Computed values

Sr₂FeF₆ [No. 14] was studied in r2SCAN+U, where its per-axis rms displacement of Sr atoms from equilibrium at 298 K equals 0.103 Å, its per-axis rms displacement of Fe atoms from equilibrium at 298 K equals 0.100 Å and its per-axis rms displacement of F atoms from equilibrium at 298 K equals 0.121 Å. ordered W₀.₅Mo₀.₅TeS [No. 187] was studied in r2SCAN+rVV10, where its F_vib(50 K) equals 39 meV atom⁻¹, its F_vib(100 K) equals 36 meV atom⁻¹, its F_vib(200 K) equals 21 meV atom⁻¹, its F_vib(298 K) equals -4 meV atom⁻¹, its F_vib(600 K) equals -123 meV atom⁻¹ and its F_vib(1000 K) equals -340 meV atom⁻¹. Within r2SCAN meta-GGA, Zn3Sn2O7 [Cmc21] is found to have an E_above_hull of 55 meV atom⁻¹, a cohesive energy (E_coh) of 4.27 eV atom⁻¹, a mass density of 6.82 g cm⁻³ and a ΔHf (incl. SOC) of -1.694 eV atom⁻¹. BaSrSnSe₄ [No. 40] was studied in r2SCAN and r2SCAN+rVV10, where its na equals 2.326, its refractive index for polarisation parallel to the b-axis equals 2.292 and its refractive index for polarisation parallel to the c-axis equals 2.371. UTiNb₂O₁₀ [No. 70] was studied in r2SCAN meta-GGA, where its atomic volume equals 14 Å3/atom. Measurements on UTiNb2O10 (Fddd) find a volume of 13.14 Å³/atom (diffraction). Within HSE06 with spin–orbit coupling, holes in Bi3TaO7 [P-1] is found to have a thermoelectric power (TEP) at 900 K with doping of 1e+18 per cubic centimetre of 735 uV/K, a thermoelectric power (TEP) at 900 K with doping of 1e+19 per cubic centimetre of 537 uV/K, a thermoelectric power (TEP) at 900 K with doping of 1e+20 per cubic centimetre of 339 uV/K and a thermoelectric power (TEP) at 900 K with doping of 1e+21 per cubic centimetre of 145 uV/K. alpha-cristobalite silica [No. 92] was studied in r2SCAN meta-GGA (remark: signs depend on the cell's orientation), where its e14 coefficient equals 0.01 C/m². Ba₆PtS₅ [No. 12] (at 600 K) was studied in r2SCAN+rVV10, where its a-axis lattice thermal conductivity equals 1.7 W/mK, its κL,b equals 1.6 W/mK and its κL along c equals 1.8 W/mK. Mn₂PtS₆ [No. 12] (at 300 K) was studied in r2SCAN+rVV10, where its frequency at 50% cumulative lattice thermal conductivity equals 74 1/cm and its frequency at 90% cumulative lattice thermal conductivity equals 139 1/cm. Within r2SCAN+rVV10, AgBiO2 [P21/m] is found to have a minimum silver–oxygen bond distance d_min of 2.06 Å and a minimum bismuth–oxygen bond distance d_min of 2.15 Å. As₂Se₂S [No. 12] was studied in r2SCAN+rVV10, where its percent change in lattice parameter a per 1% change in volume equals 0.48, its axial strain εb (%) at a volume strain of 1% equals 0.03 and its per cent change in c-axis length for a unit-cell volume change of 1 per cent equals 0.45. KPaAs2 [R-3m] (at 600 K) was studied in r2SCAN+rVV10, where its median group speed of heat-carrying modes in the direction of poorest heat conduction equals 1.1 km/s and its median phonon scattering time for heat-carrying modes in the direction of poorest heat conduction equals 11 ps.